rock-salt TiN in Fm-3m, neutral H interstitial, 32-atom cell, Ti-rich | SevenNet-0 (machine-learned potential) | formation energy E_f 1.7 eV
Ge2SSe in P21/m | rev-vdW-DF2 | theoretical smallest direct gap 1.109 eV [measured: Ge2SSe (alloy, Pnma): smallest direct gap = 1.38 eV (polarised absorption and photoreflectance)]